DFT results

DFT (LDA) predicts that MgZn₂O₃ (space group P3̄m1) (remark: doubtful: it includes the strain energy of another functional's geometry) has a ΔEf of -2.1 eV per atom.
DFT (PBEsol) predicts that CsAu₃Se₂ (space group P3̄m1) (-2.25% equibiaxial strain in (101̄0)) has a lowest ω_opt(Γ) (< 0 if imaginary) of 37.27 cm-1, a mean clamped-ion dielectric constant of 7.025 and a mean long-wavelength refractive index of 2.651.
PET-MAD-S 1.6 (machine-learned potential) predicts that Pt₂PbSi (space group Pmc2₁) has a ΔEf of -0.4 eV per atom.
PET-OMAD-S+D3(BJ) (machine-learned potential) gives ordered Hf₀.₅Ti₀.₅SiO₄ (space group Pmmm) (-4.5% equibiaxial strain in (010)) an elastic strain energy of 93.24 meV atom⁻¹ and a mean biaxial stress (tension positive) of -37.68 GPa.
DFT (PBE) gives fluorite titanium dioxide (space group Fm3̄m) (remark: without LO-TO splitting) a highest optical phonon frequency at Γ of 562 cm-1. Experimentally, TiO2 (P42/mnm) has a highest zone-centre phonon of 828 cm⁻¹ (300 K, polarised Raman).
DFT (PBEsol) predicts that LaAl₂N₃ (space group P3̄m1) has a cell volume per atom of 11 Å³/atom.
PET-OMat-S (machine-learned potential) predicts that ordered Zr₀.₄Ti₀.₆N (space group R3̄m) has a cell volume per atom of 11 Å³/atom.
DFT (PBE) predicts that CsGaRe₂O₆ (space group P4/mmm) (-3% equibiaxial strain in (001)) has a density of electronic states g(E) within roughly 0.2 eV on either side of the Fermi level of 0.529 states/eV per atom, a spin polarization ratio near the Fermi energy of -34.78 % and a maximum spin magnetic moment on a single atom of 0.241 Bohr magnetons.
SevenNet-0 (machine-learned potential) gives GeWS₂Te₂ (space group P3m1) (remark: doubtful: it includes the strain energy of another functional's geometry) a ΔEf of -0.3 eV per atom.
DFT (LDA) gives HfWN₂ (space group P6̄m2) (+1% equibiaxial strain in (101̄0)) a cell length c of 5.862 Å, a ρ_calc of 15.12 g/cm³, a mean distance to the closest neighbouring atom of 2.176 Å, a shortest center-to-vertex distance in the Hf coordination polyhedron of 2.312 Å, a longest Hf–X distance (X = first-shell neighbor) of 2.327 Å and a lattice strain perpendicular to the (101̄0) planes of -0.584 %.
DFT (PBEsol) gives ZrTi5N6 (space group C2/m) (+0.5% uniaxial strain along [100]) a longest N–X distance (X = first-shell neighbor) of 2.199 Å and an average Poisson strain of -0.120 %.
PET-OMat-S (machine-learned potential) predicts that HfTi₂W₃N₆ (space group P3m1) has a Hill-averaged shear modulus GH of 185.6 GPa, an isotropic Young's modulus in the Voigt–Reuss–Hill (VRH) scheme of 464.0 GPa, an elastic modulus C11 of 507.2 GPa, an elastic modulus C12 of 175.2 GPa, an elastic modulus C13 of 203.3 GPa and an elastic modulus C33 of 627.2 GPa.